Relaxed structures from a DFT study of P on O's site in BaTiO3 (R3m)

They can include metastable forms and reference structures, such as a clean host or a free molecule. Learned potentials proposed many of the starting structures, and made any amorphous part.

A periodic cell (Ba12O35PTi12, charge +4, net moment 1 μB), relaxed in HSE06:
60
Lattice="-5.6797 6.5584 -4.6628 2.8399 8.198 4.6628 5.6797 6.5584 -4.6628" pbc="T T T"
O 1.422 12.241 -6.959
O -0.007 14.589 -7.009
O -2.848 9.741 -6.895
O 2.853 9.861 -6.896
O -1.427 12.24 -6.86
Ti 2.654 8.422 -5.839
Ti -0.199 13.01 -5.795
O 4.228 8.834 -4.685
O -4.174 8.92 -4.673
O -1.383 13.882 -4.667
Ba -0.005 6.595 -4.648
O -1.351 9.05 -4.551
O 1.432 9.08 -4.605
O -0.018 11.462 -4.575
Ba 2.731 11.573 -4.621
O 1.487 13.951 -4.554
O 4.269 13.974 -4.571
O 2.813 16.349 -4.606
O -2.838 6.494 -4.543
O 2.8 6.471 -4.492
Ba 0.018 16.29 -4.498
Ti 5.687 9.137 -3.763
Ti -0.129 9.879 -3.564
Ti 2.817 14.771 -3.603
Ti -2.866 5.114 -3.361
P 5.337 11.011 -2.535
Ba -0.009 3.324 -2.358
Ba -2.844 8.205 -2.266
O 0.004 8.222 -2.269
Ba 2.766 8.155 -2.312
O -1.465 10.628 -2.282
Ba -0.014 13.128 -2.319
Ba 5.734 13.647 -2.261
O -1.356 15.514 -2.283
Ba 2.772 18.03 -2.338
O -1.463 5.778 -2.214
O 1.593 10.695 -2.223
O 6.824 10.67 -2.175
O -2.873 12.982 -2.242
O 2.939 13.083 -2.217
O 1.425 15.554 -2.24
O 4.29 15.703 -2.234
O 1.268 5.742 -2.106
Ti -0.005 16.347 -1.313
Ti -0.004 6.755 -1.25
Ti -2.704 11.55 -1.11
Ti 2.662 11.659 -1.065
Ba -2.854 14.54 -0.08
Ba 2.747 4.937 0.032
O 2.95 9.797 0.012
Ba -0.015 9.923 0.02
O -1.469 12.249 0.016
O 1.418 7.415 0.059
O 1.429 12.304 0.066
O 4.273 12.265 0.113
O 7.052 12.286 0.083
O -0.225 4.709 0.569
Ti 5.666 13.059 1.04
Ti 2.773 8.336 1.088
O 1.559 9.074 2.276

A periodic cell (Ba12O35PTi12, charge +3), relaxed in HSE06 with forces of up to 0.13 eV/Å left:
60
Lattice="-5.6797 6.5584 -4.6628 2.8399 8.198 4.6628 5.6797 6.5584 -4.6628" pbc="T T T"
O 1.432 12.213 -6.951
O 0.018 14.53 -7.02
O -2.847 9.749 -6.912
O 2.851 9.846 -6.9
O -1.436 12.233 -6.851
Ti 2.657 8.405 -5.836
Ti -0.199 13.026 -5.801
O 4.2 8.827 -4.681
O -4.12 8.926 -4.68
O -1.381 13.884 -4.668
Ba -0.017 6.599 -4.646
O -1.337 9.049 -4.557
O 1.427 9.074 -4.601
O -0.006 11.459 -4.564
Ba 2.764 11.565 -4.613
O 1.483 13.947 -4.552
O 4.263 13.971 -4.572
O 2.812 16.349 -4.593
O -2.835 6.476 -4.543
O 2.791 6.483 -4.499
Ba 0.017 16.311 -4.523
Ti 5.673 9.15 -3.761
Ti -0.119 9.884 -3.573
Ti 2.802 14.78 -3.589
Ti -2.877 5.093 -3.37
P 5.323 10.937 -2.551
Ba -0.02 3.334 -2.34
Ba -2.861 8.212 -2.272
O 0 8.219 -2.258
Ba 2.776 8.169 -2.308
O -1.473 10.633 -2.28
Ba -0.017 13.129 -2.313
Ba 5.727 13.592 -2.279
O -1.355 15.521 -2.292
Ba 2.772 18.033 -2.344
O -1.456 5.772 -2.214
O 1.605 10.695 -2.221
O 6.888 10.696 -2.161
O -2.856 13.011 -2.248
O 2.905 13.107 -2.202
O 1.425 15.559 -2.248
O 4.287 15.691 -2.232
O 1.278 5.752 -2.104
Ti -0.031 16.375 -1.304
Ti -0.011 6.744 -1.239
Ti -2.741 11.553 -1.145
Ti 2.683 11.666 -1.068
Ba -2.851 14.556 -0.077
Ba 2.721 4.921 0.047
O 2.959 9.802 0.014
Ba -0.028 9.925 0.019
O -1.485 12.249 0.017
O 1.425 7.431 0.056
O 1.43 12.289 0.069
O 7.044 12.306 0.088
O 4.248 12.299 0.151
O -0.16 4.699 0.518
Ti 2.764 8.344 1.098
Ti 5.661 13.081 1.051
O 1.557 9.08 2.278

A periodic cell (Ba12O35PTi12, charge +2, net moment 1 μB), relaxed in HSE06:
60
Lattice="-5.6797 6.5584 -4.6628 2.8399 8.198 4.6628 5.6797 6.5584 -4.6628" pbc="T T T"
O 1.443 12.243 -6.963
O 0.117 14.577 -7.02
O -2.806 9.811 -6.944
O 2.897 9.826 -6.877
O -1.391 12.278 -6.899
Ti 2.724 8.358 -5.807
Ti -0.162 13.055 -5.835
Ba 2.692 11.566 -4.757
Ba -0.017 6.609 -4.656
O 4.393 8.851 -4.653
O -4.125 9.035 -4.698
O -1.357 13.943 -4.718
O -2.822 6.542 -4.566
O -1.313 9.078 -4.567
O 1.509 9.07 -4.594
O -0.009 11.489 -4.605
O 1.499 13.993 -4.573
O 4.283 14.01 -4.565
Ba 0.039 16.33 -4.6
O 2.881 16.477 -4.633
O 2.847 6.517 -4.511
O 5.246 11.302 -3.875
Ti 5.795 9.342 -3.626
Ti -2.977 5.017 -3.535
Ti -0.119 9.936 -3.525
Ti 2.822 14.636 -3.486
P 4.493 10.835 -2.492
Ba -2.807 8.153 -2.293
O 0.029 8.23 -2.279
Ba 2.783 8.152 -2.306
O -1.374 10.68 -2.297
Ba -0.053 13.155 -2.323
O 2.817 13.251 -2.262
O -1.331 15.608 -2.309
O 1.443 15.636 -2.271
Ba 2.81 18.033 -2.345
O -4.11 10.586 -2.25
O 1.434 10.773 -2.249
Ba 5.744 13.407 -2.241
O 4.344 15.664 -2.206
O 1.347 5.744 -2.114
O -1.355 5.795 -2.149
Ti -0.022 6.732 -1.29
Ti 0.002 16.411 -1.329
Ti -2.91 11.318 -1.155
Ti 2.581 11.542 -1.042
O 2.926 9.958 -0.103
Ba -2.863 14.601 -0.065
Ba 2.783 4.927 0.033
O 7.073 12.303 0.014
O 1.447 7.413 0.061
Ba -0.043 9.875 0.072
O -1.353 12.337 0.074
O 1.413 12.352 0.106
O 4.269 12.389 0.129
Ti 5.645 13.096 1.057
Ti 2.749 8.15 1.202
O 2.869 6.633 2.278
O 1.55 9.046 2.272
Ba 2.825 11.499 2.307

A periodic cell (Ba12O35PTi12, charge +1), relaxed in HSE06 with forces of up to 0.15 eV/Å left:
60
Lattice="-5.6797 6.5584 -4.6628 2.8399 8.198 4.6628 5.6797 6.5584 -4.6628" pbc="T T T"
O 1.438 12.245 -6.962
O 0.104 14.593 -7.018
O -2.793 9.821 -6.931
O 2.892 9.812 -6.887
O -1.383 12.285 -6.894
Ti -0.142 13.069 -5.851
Ti 2.729 8.341 -5.802
Ba -0.009 6.605 -4.66
O 4.402 8.82 -4.713
O -4.137 9.048 -4.693
Ba 2.722 11.536 -4.735
O -1.349 13.944 -4.709
O -2.823 6.542 -4.56
O -1.319 9.077 -4.557
O 1.507 9.062 -4.596
O -0.013 11.483 -4.599
O 1.504 13.995 -4.576
O 4.278 14.012 -4.567
Ba 0.046 16.349 -4.616
O 2.889 16.47 -4.612
O 2.856 6.525 -4.517
O 5.246 11.311 -3.912
Ti 5.746 9.395 -3.631
Ti -2.955 5.007 -3.545
Ti -0.116 9.959 -3.505
Ti 2.829 14.642 -3.493
P 4.447 10.813 -2.455
Ba -2.821 8.156 -2.305
O 0.023 8.212 -2.271
Ba 2.79 8.165 -2.322
O -4.049 10.596 -2.255
O -1.386 10.682 -2.289
Ba -0.047 13.165 -2.326
O 2.804 13.238 -2.27
O -1.328 15.622 -2.307
O 1.447 15.635 -2.252
Ba 2.823 18.03 -2.331
O -1.366 5.787 -2.162
O 1.337 10.766 -2.235
Ba 5.738 13.342 -2.248
O 4.347 15.643 -2.209
O 1.334 5.735 -2.082
Ti -0.031 6.716 -1.286
Ti 0.003 16.429 -1.315
Ti -2.891 11.322 -1.15
Ti 2.589 11.514 -1.105
O 2.924 9.96 -0.127
Ba -2.849 14.629 -0.058
Ba 2.784 4.929 0.035
O 7.076 12.315 0.029
O 1.453 7.413 0.06
Ba -0.036 9.876 0.07
O -1.352 12.339 0.079
O 1.416 12.36 0.092
O 4.262 12.428 0.192
Ti 5.648 13.107 1.069
Ti 2.755 8.143 1.196
O 1.555 9.038 2.25
O 2.878 6.634 2.289
Ba 2.819 11.494 2.29

A periodic cell (Ba12O35PTi12, net moment 1 μB), relaxed in HSE06 with forces of up to 0.10 eV/Å left:
60
Lattice="-5.6797 6.5584 -4.6628 2.8399 8.198 4.6628 5.6797 6.5584 -4.6628" pbc="T T T"
O 0.114 14.604 -6.957
O -2.842 9.806 -6.914
O 2.832 9.789 -6.868
O -1.37 12.299 -6.896
O 1.426 12.253 -6.906
Ti -0.047 13.152 -5.938
Ba -2.801 11.492 -4.693
Ba 2.789 11.505 -4.719
O -2.849 6.509 -4.556
O 2.849 6.515 -4.556
Ba -0.018 6.623 -4.639
O -4.134 8.972 -4.617
O -1.348 9.041 -4.55
O 4.376 9.02 -4.615
O 1.451 13.947 -4.552
O 1.43 9.05 -4.516
O 0.009 11.433 -4.542
O 4.214 13.919 -4.498
Ba 0.076 16.335 -4.543
O 2.835 16.347 -4.546
Ti 5.799 9.811 -3.758
Ti -0.011 9.857 -3.585
Ti 2.81 14.728 -3.568
Ba -0.099 13.151 -2.358
Ba 5.718 13.216 -2.354
O 1.397 5.766 -2.259
Ba 2.764 8.095 -2.338
Ba -2.812 8.191 -2.321
O -4.18 10.637 -2.281
Ba 2.817 18.029 -2.334
O -1.387 5.775 -2.204
O 0.004 8.164 -2.192
P 4.276 10.617 -2.209
O -1.444 10.669 -2.225
O 1.378 10.746 -2.175
O -2.847 13.058 -2.222
O 2.691 13.205 -2.162
O -1.381 15.588 -2.238
O 1.399 15.62 -2.22
O 4.297 15.606 -2.196
Ti 0.002 6.518 -1.27
Ti -2.877 11.451 -1.294
Ti -0.021 16.401 -1.266
Ti 5.666 16.412 -1.258
Ti 2.539 11.683 -1.127
O 0.126 4.858 -0.025
O 4.244 7.417 0.045
Ba -0.067 9.82 0.012
Ba 8.485 14.73 -0.022
O 1.455 7.386 0.109
O -1.402 12.318 0.12
O 7.039 12.287 0.069
O 4.244 12.352 0.116
O 2.73 9.802 0.199
O 1.359 12.33 0.196
Ti 5.641 13.091 1.033
Ti 2.79 8.241 1.058
Ti -0.134 13.172 1.12
Ba 2.821 11.479 2.301
O 1.388 9.016 2.448

A periodic cell (Ba12O35PTi12, charge -1), relaxed in HSE06 with forces of up to 0.13 eV/Å left:
60
Lattice="-5.6797 6.5584 -4.6628 2.8399 8.198 4.6628 5.6797 6.5584 -4.6628" pbc="T T T"
O 0.107 14.619 -6.97
O -2.826 9.815 -6.905
O 2.833 9.789 -6.873
O -1.366 12.306 -6.89
O 1.42 12.264 -6.907
Ti -0.026 13.145 -5.951
O 4.388 8.958 -4.695
Ba -2.81 11.483 -4.677
Ba 2.793 11.489 -4.705
O -2.84 6.509 -4.56
O 2.861 6.532 -4.558
Ba -0.01 6.614 -4.648
O -4.137 8.967 -4.623
O 1.45 13.956 -4.556
Ba 0.072 16.358 -4.561
O -1.353 9.039 -4.549
O 1.425 9.059 -4.514
O 0.001 11.44 -4.549
O 4.214 13.921 -4.498
O 2.843 16.352 -4.544
Ti 5.744 9.799 -3.728
Ti -0.002 9.874 -3.561
Ti 2.814 14.72 -3.548
Ba -0.076 13.149 -2.353
Ba 2.774 8.13 -2.349
Ba -2.811 8.19 -2.328
O -4.112 10.623 -2.296
Ba 5.716 13.193 -2.341
Ba 2.831 18.022 -2.325
O -1.386 5.769 -2.205
O 1.407 5.776 -2.232
O -0.001 8.154 -2.192
P 4.287 10.64 -2.224
O -1.434 10.665 -2.227
O 1.289 10.739 -2.169
O -2.832 13.066 -2.226
O 2.694 13.199 -2.175
O -1.375 15.594 -2.245
O 1.407 15.623 -2.216
O 4.3 15.598 -2.196
Ti 0.009 6.509 -1.26
Ti -2.866 11.44 -1.289
Ti 5.701 16.404 -1.254
Ti 2.58 11.611 -1.168
Ti -0.02 16.414 -1.244
O 0.112 4.854 -0.025
Ba -0.064 9.814 0.016
O 1.458 7.383 0.109
O 4.242 7.424 0.05
O -1.392 12.315 0.122
O 7.044 12.292 0.07
O 2.735 9.81 0.18
O 1.362 12.327 0.19
O 4.236 12.405 0.189
Ti 2.802 8.235 1.052
Ti -0.092 13.147 1.102
Ti 5.646 13.102 1.051
Ba 2.831 11.476 2.309
O 1.389 9.009 2.416
Ba 2.826 8.166 4.634

A periodic cell (Ba12O35PTi12, charge +7), relaxed in DD-RSH-CAM with forces of up to 0.15 eV/Å left:
60
Lattice="-5.6797 6.5584 -4.6628 2.8399 8.198 4.6628 5.6797 6.5584 -4.6628" pbc="T T T"
O 1.335 12.293 -7.039
Ba 0.005 9.814 -6.898
Ti -2.909 8.258 -5.808
Ti -0.071 12.943 -5.542
Ba 2.77 11.541 -4.868
O 1.269 13.913 -4.791
O 4.215 8.946 -4.667
O -0.059 11.429 -4.653
O 1.355 8.985 -4.604
O -1.482 13.821 -4.596
O 4.204 13.943 -4.588
O -2.941 6.573 -4.547
O 2.916 16.403 -4.549
O 1.354 18.795 -4.514
O -1.489 9.141 -4.402
Ba 0.317 16.282 -4.207
Ti 5.56 9.845 -3.848
Ti -3.073 5.075 -3.565
Ti 0.044 9.647 -3.603
Ti 3.06 14.789 -3.527
Ti 2.991 4.995 -3.284
Ba 2.645 7.939 -2.456
O 3.106 10.591 -2.536
O 2.515 13.273 -2.417
O 1.31 5.672 -2.275
O -1.43 5.77 -2.28
O 4.242 5.807 -2.304
Ba -2.935 8.205 -2.272
O -0.042 8.183 -2.276
Ba 5.688 13.117 -2.303
Ba -0.286 13.41 -2.293
O 4.248 15.49 -2.299
O 5.624 17.928 -2.269
O 2.779 3.34 -2.209
O -3.859 10.744 -2.198
O 0.621 10.906 -2.219
O 1.331 15.715 -2.025
O 5.063 9.45 -1.917
Ti 2.01 11.852 -1.517
Ti -0.095 6.493 -1.329
P 3.93 10.284 -1.307
Ti 5.723 16.439 -1.34
Ti -3.037 11.565 -0.895
O 4.203 11.63 -0.663
O 3.045 9.58 -0.281
Ba -0.03 9.798 0.038
O -1.423 12.322 -0.022
O 1.348 12.356 0.048
Ba 2.781 14.749 -0.022
Ba 8.439 14.789 -0.039
O -0.126 4.895 0.071
Ba 2.738 4.876 0.072
O 1.417 7.357 0.08
O 5.572 14.476 0.105
O 1.283 2.452 0.187
Ti 2.708 7.974 1.12
Ba 2.829 11.452 2.125
O 1.367 9.049 2.301
O 2.787 6.654 2.4
O 4.274 9.176 2.475

A periodic cell (Ba12O35PTi12, charge +6, net moment 1 μB), relaxed in DD-RSH-CAM with forces of up to 0.10 eV/Å left:
60
Lattice="-5.6797 6.5584 -4.6628 2.8399 8.198 4.6628 5.6797 6.5584 -4.6628" pbc="T T T"
O -1.373 12.271 -7.046
O 1.492 12.267 -6.958
O 0.136 14.765 -6.963
O 2.881 9.734 -6.909
O -2.777 9.798 -6.941
Ba 0.063 9.881 -6.924
Ti 2.745 8.313 -5.86
Ti 0.099 13.308 -5.811
O 4.284 8.93 -4.658
O 1.485 8.966 -4.683
Ba 2.873 11.493 -4.725
O -1.283 13.9 -4.73
O 1.493 13.926 -4.681
O 2.982 16.396 -4.665
O 1.54 18.74 -4.733
Ba 0.051 6.669 -4.648
O -4.233 9.022 -4.589
O -1.372 9.042 -4.584
O 0.011 11.425 -4.618
O 4.313 13.94 -4.579
O -2.805 6.537 -4.532
Ba 0.434 16.261 -4.41
Ti 5.659 9.628 -3.754
Ti -0.141 9.974 -3.603
Ti 3.096 14.77 -3.579
Ti 3.055 5.003 -3.426
Ti -2.825 5.153 -3.407
Ba -0.201 13.35 -2.495
Ba 2.83 8.117 -2.372
O 1.315 10.631 -2.361
O 2.81 13.228 -2.392
Ba 0.029 3.276 -2.32
O 1.443 5.69 -2.293
Ba -2.736 8.212 -2.337
O -1.489 10.689 -2.323
O -2.817 13.092 -2.335
Ba 5.757 13.158 -2.317
O 4.324 15.535 -2.339
O -1.335 15.596 -2.273
O -1.368 5.727 -2.24
O 0.053 8.077 -2.225
O 1.423 15.615 -2.187
O 4.618 10.518 -2.046
Ti 1.959 11.995 -1.481
Ti 0.098 6.577 -1.297
Ti 0.059 16.438 -1.26
Ti -2.552 11.566 -0.938
P 3.866 10.875 -0.811
Ba 2.857 4.933 -0.058
O 1.535 7.388 0.031
Ba 0.073 9.775 0.044
O 3.176 9.794 -0.049
O 4.419 12.006 -0.01
O -1.334 12.324 0.032
Ba -2.791 14.753 -0.01
O 1.351 12.346 0.11
O 5.699 14.561 0.061
O 0.059 4.767 0.27
Ti 2.747 8.052 1.274
O 1.546 8.972 2.239

A periodic cell (Ba12O35PTi12, charge +5), relaxed in DD-RSH-CAM with forces of up to 0.10 eV/Å left:
60
Lattice="-5.6797 6.5584 -4.6628 2.8399 8.198 4.6628 5.6797 6.5584 -4.6628" pbc="T T T"
O -1.379 12.252 -7.056
O 1.498 12.24 -6.964
O 0.12 14.711 -6.977
O 2.884 9.732 -6.915
O -2.759 9.804 -6.897
Ba 0.052 9.87 -6.932
Ti 2.739 8.306 -5.866
Ti 0.083 13.283 -5.825
Ba -5.634 6.576 -4.666
Ba 0.055 6.645 -4.658
O 1.486 8.95 -4.696
Ba 2.862 11.486 -4.729
O -1.283 13.859 -4.74
O 1.502 13.923 -4.691
O 2.983 16.406 -4.681
O 1.57 18.758 -4.729
O -1.375 9.021 -4.571
O 4.279 8.954 -4.64
O 0.009 11.407 -4.633
O 4.31 13.944 -4.59
O -2.801 6.54 -4.519
O -4.247 9.064 -4.53
Ba 0.398 16.267 -4.422
Ti 5.629 9.676 -3.716
Ti -0.153 9.976 -3.59
Ti 3.078 14.762 -3.598
Ti 3.032 4.986 -3.453
Ti -2.817 5.132 -3.42
Ba -0.214 13.367 -2.499
Ba 2.839 8.139 -2.351
O 1.29 10.601 -2.38
O 2.801 13.248 -2.415
O 1.438 5.694 -2.296
Ba -2.754 8.207 -2.339
O -1.499 10.687 -2.341
O -2.819 13.106 -2.344
Ba 5.744 13.143 -2.31
O 4.328 15.54 -2.347
O -1.368 5.719 -2.239
O 0.041 8.071 -2.229
O -1.332 15.603 -2.214
O 1.423 15.62 -2.176
O 4.708 10.512 -1.991
Ti 1.949 11.987 -1.513
Ti 0.084 6.567 -1.301
Ti 0.075 16.441 -1.242
Ti -2.561 11.581 -0.948
P 3.793 10.943 -0.828
Ba 2.852 4.94 -0.061
O 1.536 7.406 0.029
Ba 0.073 9.78 0.035
O 3.285 9.755 0.005
O 4.52 11.968 0.049
O -1.326 12.326 0.017
O 1.355 12.343 0.105
O 5.704 14.568 0.054
O 0.038 4.802 0.242
Ti 2.744 8.096 1.248
O 1.543 8.987 2.238
Ba 2.893 11.462 2.327

A periodic cell (Ba12O35PTi12, charge +4, net moment 1 μB), relaxed in DD-RSH-CAM:
60
Lattice="-5.6797 6.5584 -4.6628 2.8399 8.198 4.6628 5.6797 6.5584 -4.6628" pbc="T T T"
O 1.424 12.244 -6.962
O -0.017 14.568 -7.027
O -2.859 9.731 -6.896
O 2.848 9.871 -6.892
O -1.436 12.228 -6.865
Ti 2.635 8.445 -5.834
Ti -0.208 13 -5.81
O 4.202 8.822 -4.692
O -4.199 8.889 -4.686
O -1.383 13.878 -4.687
Ba -0.01 6.603 -4.646
O 1.42 9.088 -4.607
O -0.02 11.466 -4.582
Ba 2.736 11.584 -4.605
O 4.27 13.974 -4.569
O 2.827 16.347 -4.6
O -2.843 6.492 -4.544
O 2.791 6.454 -4.486
O -1.358 9.063 -4.549
O 1.499 13.961 -4.546
Ba 0.019 16.283 -4.496
Ti 5.665 9.106 -3.784
Ti -0.143 9.884 -3.565
Ti 2.814 14.777 -3.599
Ti -2.867 5.118 -3.358
P 5.436 10.985 -2.512
Ba -0.011 3.333 -2.359
Ba -2.855 8.209 -2.271
O -0.001 8.239 -2.276
Ba 2.754 8.154 -2.311
O -1.452 10.636 -2.277
Ba -0.013 13.128 -2.328
Ba 5.717 13.652 -2.27
O -1.345 15.51 -2.295
Ba 2.765 18.032 -2.344
O -1.473 5.796 -2.215
O 1.613 10.714 -2.209
O 6.91 10.661 -2.162
O -2.868 12.971 -2.235
O 2.937 13.09 -2.203
O 1.422 15.56 -2.242
O 4.295 15.711 -2.229
O 1.239 5.759 -2.087
Ti -0.015 6.782 -1.252
Ti -0.015 16.341 -1.313
Ti -2.693 11.544 -1.117
Ti 2.662 11.672 -1.047
Ba -2.858 14.526 -0.096
Ba 2.741 4.937 0.021
O 2.948 9.804 0.019
Ba -0.009 9.933 0.022
O -1.472 12.252 0.017
O 1.416 7.43 0.055
O 1.428 12.314 0.075
O 4.262 12.266 0.12
O 7.041 12.283 0.082
O -0.182 4.649 0.6
Ti 5.672 13.048 1.031
Ti 2.772 8.344 1.083
O 1.572 9.067 2.263

A periodic cell (Ba12O35PTi12, charge +3), relaxed in DD-RSH-CAM with forces of up to 0.12 eV/Å left:
60
Lattice="-5.6797 6.5584 -4.6628 2.8399 8.198 4.6628 5.6797 6.5584 -4.6628" pbc="T T T"
O 1.432 12.211 -6.95
O 0.012 14.506 -7.037
O -2.857 9.742 -6.91
O 2.846 9.851 -6.893
O -1.442 12.22 -6.856
Ti 2.644 8.42 -5.832
Ti -0.206 13.018 -5.817
O 4.171 8.822 -4.68
O -4.139 8.895 -4.687
O -1.376 13.882 -4.688
Ba -0.022 6.603 -4.646
O -1.346 9.061 -4.553
O 1.417 9.081 -4.606
O -0.009 11.459 -4.571
Ba 2.768 11.58 -4.596
O 4.264 13.972 -4.564
O 2.821 16.345 -4.587
O -2.842 6.471 -4.541
O 2.784 6.468 -4.489
O 1.496 13.957 -4.546
Ba 0.019 16.305 -4.518
Ti 5.656 9.119 -3.782
Ti -0.126 9.885 -3.58
Ti 2.798 14.786 -3.583
Ti -2.881 5.096 -3.367
P 5.403 10.914 -2.545
Ba 2.766 18.028 -2.351
Ba -0.02 3.346 -2.34
Ba -2.867 8.213 -2.272
O -0.008 8.233 -2.265
Ba 2.761 8.167 -2.303
O -1.459 10.643 -2.28
Ba -0.007 13.138 -2.328
Ba 5.714 13.601 -2.274
O -1.349 15.518 -2.302
O -1.467 5.786 -2.211
O 1.622 10.713 -2.208
O -2.847 13.002 -2.242
O 2.908 13.113 -2.19
O 1.423 15.566 -2.247
O 4.291 15.697 -2.226
O 1.251 5.772 -2.09
O 6.95 10.703 -2.146
Ti -0.039 16.371 -1.308
Ti -0.027 6.767 -1.244
Ti -2.728 11.546 -1.153
Ti 2.68 11.68 -1.051
Ba -2.852 14.542 -0.092
Ba 2.717 4.927 0.032
O 2.958 9.809 0.019
Ba -0.024 9.929 0.02
O -1.484 12.252 0.016
O 1.419 7.442 0.056
O 1.426 12.297 0.078
O 7.035 12.306 0.093
O 4.241 12.295 0.154
O -0.124 4.645 0.532
Ti 5.662 13.072 1.046
Ti 2.769 8.348 1.086
O 1.573 9.07 2.266

A periodic cell (Ba12O35PTi12, charge +2, net moment 1 μB), relaxed in DD-RSH-CAM with forces of up to 0.15 eV/Å left:
60
Lattice="-5.6797 6.5584 -4.6628 2.8399 8.198 4.6628 5.6797 6.5584 -4.6628" pbc="T T T"
O 1.442 12.236 -6.962
O 0.118 14.56 -7.035
O -2.813 9.809 -6.94
O 2.9 9.823 -6.866
O -1.392 12.268 -6.899
Ti -0.164 13.042 -5.85
Ti 2.725 8.364 -5.8
Ba 2.697 11.576 -4.757
Ba -0.016 6.609 -4.657
O 4.391 8.832 -4.657
O -4.135 9.022 -4.7
O -1.352 13.939 -4.736
O -2.83 6.538 -4.563
O -1.31 9.09 -4.558
O 1.514 9.075 -4.594
O -0.008 11.493 -4.607
O 1.513 14.002 -4.565
O 4.285 14.013 -4.554
Ba 0.043 16.321 -4.593
O 2.887 16.478 -4.63
O 2.849 6.503 -4.507
O 5.243 11.265 -3.854
Ti 5.784 9.32 -3.632
Ti -2.979 5.019 -3.541
Ti -0.115 9.939 -3.527
Ti 2.823 14.641 -3.485
P 4.491 10.818 -2.484
Ba -2.811 8.149 -2.294
Ba 2.778 8.143 -2.304
O 0.028 8.249 -2.282
O -1.373 10.685 -2.295
Ba -0.055 13.163 -2.333
O 2.816 13.261 -2.26
O -1.328 15.612 -2.314
O 1.439 15.641 -2.265
Ba 2.811 18.027 -2.343
O -4.092 10.582 -2.238
O 1.426 10.794 -2.242
Ba 5.739 13.402 -2.246
O 4.355 15.667 -2.193
O -1.355 5.817 -2.143
O 1.33 5.762 -2.097
Ti -0.022 6.752 -1.298
Ti -0.007 16.412 -1.334
Ti -2.892 11.302 -1.16
Ti 2.567 11.556 -1.04
O 2.916 9.978 -0.112
Ba -2.865 14.587 -0.078
Ba 2.777 4.927 0.033
O 7.07 12.298 0.016
O 1.446 7.427 0.057
Ba -0.04 9.88 0.081
O -1.351 12.34 0.079
O 1.406 12.361 0.109
O 4.27 12.396 0.138
Ti 5.661 13.082 1.045
Ti 2.749 8.147 1.196
O 2.866 6.641 2.264
O 1.563 9.036 2.259
Ba 2.825 11.506 2.299

A periodic cell (Ba12O35PTi12, charge +1), relaxed in DD-RSH-CAM with forces of up to 0.13 eV/Å left:
60
Lattice="-5.6797 6.5584 -4.6628 2.8399 8.198 4.6628 5.6797 6.5584 -4.6628" pbc="T T T"
O 1.436 12.241 -6.96
O 0.1 14.576 -7.032
O -2.797 9.819 -6.926
O 2.892 9.806 -6.878
O -1.388 12.28 -6.891
Ti -0.146 13.061 -5.862
Ti 2.731 8.341 -5.797
Ba -0.013 6.601 -4.662
O 4.395 8.807 -4.714
O -4.149 9.033 -4.693
Ba 2.729 11.543 -4.733
O -1.347 13.944 -4.724
O -2.833 6.537 -4.559
O 1.512 9.062 -4.601
O -0.012 11.487 -4.602
O 1.515 14.004 -4.57
O 4.279 14.01 -4.558
Ba 0.049 16.349 -4.615
O 2.898 16.469 -4.609
O 2.856 6.518 -4.511
O -1.319 9.086 -4.549
O 5.246 11.281 -3.894
Ti 5.732 9.376 -3.64
Ti -2.956 5.01 -3.546
Ti -0.117 9.959 -3.509
Ti 2.83 14.647 -3.493
P 4.448 10.799 -2.448
Ba -2.826 8.157 -2.308
O 0.02 8.227 -2.274
Ba 2.781 8.163 -2.318
O -1.377 10.687 -2.285
Ba -0.047 13.177 -2.336
O 2.803 13.245 -2.271
Ba 5.749 13.34 -2.251
O -1.322 15.626 -2.31
Ba 2.82 18.029 -2.329
O -1.368 5.807 -2.16
O -4.031 10.598 -2.239
O 1.324 10.782 -2.235
O 1.442 15.641 -2.247
O 4.354 15.643 -2.198
O 1.319 5.753 -2.07
Ti -0.033 6.734 -1.29
Ti -0.004 16.431 -1.319
Ti -2.871 11.312 -1.151
Ti 2.572 11.52 -1.112
O 2.912 9.977 -0.134
Ba -2.854 14.61 -0.074
Ba 2.774 4.924 0.041
O 7.081 12.308 0.031
O 1.454 7.423 0.057
Ba -0.029 9.871 0.083
O -1.345 12.339 0.082
O 1.406 12.364 0.093
O 4.273 12.435 0.2
Ti 5.671 13.095 1.057
Ti 2.753 8.14 1.192
O 1.569 9.034 2.24
O 2.884 6.641 2.275
Ba 2.821 11.502 2.284

A periodic cell (Ba12O35PTi12, net moment 1 μB), relaxed in DD-RSH-CAM:
60
Lattice="-5.6797 6.5584 -4.6628 2.8399 8.198 4.6628 5.6797 6.5584 -4.6628" pbc="T T T"
O 0.118 14.593 -6.956
O -2.843 9.801 -6.915
O 2.832 9.782 -6.866
O -1.364 12.3 -6.893
O 1.427 12.251 -6.908
Ti -0.038 13.147 -5.945
Ba -2.795 11.493 -4.697
Ba 2.79 11.505 -4.727
O -2.853 6.506 -4.553
O 2.85 6.512 -4.551
Ba -0.018 6.634 -4.639
O -4.133 8.973 -4.622
O 4.39 9.021 -4.623
O -1.343 9.046 -4.545
O 1.43 9.054 -4.509
O 0.01 11.427 -4.538
O 4.206 13.92 -4.49
O 1.454 13.95 -4.547
Ba 0.073 16.333 -4.547
O 2.83 16.34 -4.541
Ti 5.806 9.814 -3.772
Ti -0.01 9.859 -3.584
Ti 2.807 14.728 -3.566
Ba -0.11 13.155 -2.366
Ba 5.719 13.218 -2.354
O 1.397 5.77 -2.258
Ba 2.768 8.093 -2.336
Ba -2.808 8.19 -2.322
O -4.169 10.637 -2.286
Ba 2.816 18.027 -2.335
O -1.378 5.778 -2.201
O 0.008 8.156 -2.187
P 4.276 10.617 -2.209
O -1.446 10.67 -2.22
O 1.37 10.761 -2.167
O -2.849 13.049 -2.217
O 2.677 13.211 -2.156
O -1.378 15.591 -2.237
O 1.39 15.623 -2.218
O 4.302 15.609 -2.189
Ti 0.007 6.515 -1.272
Ti -2.876 11.448 -1.298
Ti -0.026 16.404 -1.269
Ti 5.67 16.411 -1.261
Ti 2.53 11.694 -1.131
O 0.134 4.853 -0.034
O 4.24 7.417 0.045
Ba -0.072 9.813 0.012
Ba 8.482 14.729 -0.025
O 1.46 7.385 0.113
O -1.399 12.321 0.123
O 7.03 12.287 0.07
O 4.24 12.365 0.123
O 2.722 9.794 0.206
O 1.354 12.334 0.191
Ti 5.638 13.091 1.031
Ti 2.791 8.239 1.055
Ti -0.131 13.171 1.114
Ba 2.821 11.477 2.296
O 1.382 9.014 2.448
